DFT results

- carbon (C), sheet, +0.8% biaxial strain in its plane: DFT-PBE (remark: without LO-TO splitting) highest zone-center phonon frequency 1518 cm-1
- In3GaSe2S2 (No. 160): MACE-MPA-0+D3(BJ) (machine-learned potential) elastic constant C44 11.00 GPa, Poisson's ratio (Hill average) 0.263
- IrSi2 (Fm-3m), -1.2% uniaxial strain along [001]: PET-OMAD-S (machine-learned potential) lowest optical phonon at the zone centre (negative if imaginary) 262.1 cm⁻¹
- SnF2Br2 (No. 65), +2.4% biaxial strain in the (010) plane: r2SCAN+D3(BJ) lowest optical phonon at the zone centre (negative if imaginary) 51.47 cm⁻¹
- ZnIn2Se4 (Aem2): PBE+D3(BJ) (remark: doubtful) hole mass (harmonic mean over directions) 0.226 m_e
- CsLi6BiO6 (No. 166): mBJ calculated smallest direct gap 2.570 eV
- PtSeTe (No. 156), -1% uniaxial strain along [1-100]: r2SCAN+D3(BJ) density of states within about 0.2 eV of the Fermi level 0.286 states/eV per atom, mean Fermi velocity 5.058 10⁵ m/s, energy relative to the unstrained cell 0.840 meV/atom, uniaxial stress, positive in tension -1.206 GPa
- boron nitride (BN) (No. 187), +3% biaxial strain in the (0001) plane: GFN1-xTB (tight binding) volume 9.7 Å³/atom; vs lab value: unstrained BN (F-43m): volume = 5.91 Å³/atom (diffraction)